Formula  Symmetry  experiment  Functional  Remark  Atomic volume [A^3/atom]
CeSi  #62  volume = 24.42 Å³/atom (diffraction)  vdW-DF3-opt2  -  22.9
Y5Pb3  #193  -  PET-OMATPES (a learned potential that was trained on r2SCAN), at its own relaxed structure and not DFT's  -  29.3
KV4O10  #63  volume = 13.26 Å³/atom (diffraction)  B3LYP  -  14.1
D023 ZrAl3  I4/mmm  volume = 17.34 Å³/atom (diffraction)  revPBE+D3  -  16.5
PdGa  #198  volume = 14.68 Å³/atom (295 K, diffraction)  hybrid DFT (HSE06)  -  14.8
Pb3(B3O7)(NO3)  #62  volume = 13.46 Å³/atom (293 K, diffraction)  PBE0  -  14.0
CaWO4  #88  volume = 13.03 Å³/atom (diffraction)  rVV10  -  13.2
spinel CdIn2O4  -  volume = 13.75 Å³/atom (diffraction)  HSE06+D3  -  13.6
Bi7O5F11  #5  volume = 14.85 Å³/atom (293 K, diffraction)  DFT (PBE)  -  15.7
rock-salt ZrN  -  volume = 11.99 Å³/atom (diffraction)  LAK  -  12.4
Na  #229  volume = 37.71 Å³/atom (5 K, diffraction)  optB86b-vdW  -  36.6
skutterudite RhAs3  -  volume = 18.86 Å³/atom (diffraction)  optB86b-vdW  -  19.3
rock-salt KBr  -  volume = 35.94 Å³/atom (diffraction)  AM05  -  37.0
Cs2CdGe3S8  #19  volume = 28.32 Å³/atom (293 K, diffraction)  B3LYP  -  34.1
CsBi4Te6  #12  volume = 36.49 Å³/atom (293 K, diffraction)  PBE+D3  -  36.3
Cs2CuCl4  #62  volume = 32.85 Å³/atom (diffraction)  r2SCANh  -  33.1
CdO  Fm-3m  volume = 12.94 Å³/atom (diffraction)  r2SCAN+D4  -  12.9
InBr3  #12  volume = 30.33 Å³/atom (diffraction)  BLYP  it relaxed far from the starting structure  63.1
SrMgF4  P21  volume = 13.20 Å³/atom (150 K, diffraction)  r2SCAN0  -  13.0
Nb4AlC3  #194  -  vdW-DF3-opt2  -  12.9
CsTmZnTe3  #63  volume = 34.86 Å³/atom (153 K, diffraction)  r2SCANh  -  36.1
Mn3Al2Si3O12  Ia-3d  volume = 9.79 Å³/atom (261 K, diffraction)  AM05  -  9.8
marcasite-type OsSb2  -  volume = 21.26 Å³/atom (diffraction)  OFR2  -  21.4
spinel ZnCr2Se4  -  -  OFR2  -  20.2